First-principles data

With MS2, we obtain for InHgO (Cmme, no. 67) an electronic DOS in a window of about ±0.4 eV centered on the Fermi energy of 0.340 states/eV per atom.

Calculations on W2CuPt (Pmm2, no. 25) with EAM (force field) yield a volume per atom of 15.6 Å³/atom.

With PBE, we obtain for cubic perovskite SrNbO3 (Pm-3m) (remark: doubtful) an electronic DOS in a window of about ±0.2 eV centered on the Fermi energy of 0.237 states/eV per atom.

Calculations on TiTaSi4 (F222) with PBE yield a volume per atom of 14.4 Å³/atom.

In the lab, unstrained BiTe (P-3m1) shows a volume of 33.89 Å³/atom (diffraction). With GFN1-xTB (tight binding), we obtain for tsumoite (BiTe) ((0001)-plane biaxial strain: -1.5%) a volume per atom of 30.7 Å³/atom.

Experiment gives unstrained Ge2Sb2Te5 (hexagonal, P-3m1) an optical gap of 0.5 eV. Calculations on hexagonal Ge2Sb2Te5 (P-3m1, no. 164) (shear strain of +2.4% between the [0001] and [1-100] directions) with HSE06@PBE yield a computed lowest direct band-gap energy E_dir of 0.498 eV.

With PBEsol, we obtain for Ga2BP3 (Imm2, no. 44) (remark: doubtful) a low-frequency dielectric constant of 12.2.

With PET-OMAD-S (machine-learned potential), we obtain for Zn3Sb2 (Pn-3m, no. 224) a volume per atom of 24.5 Å³/atom.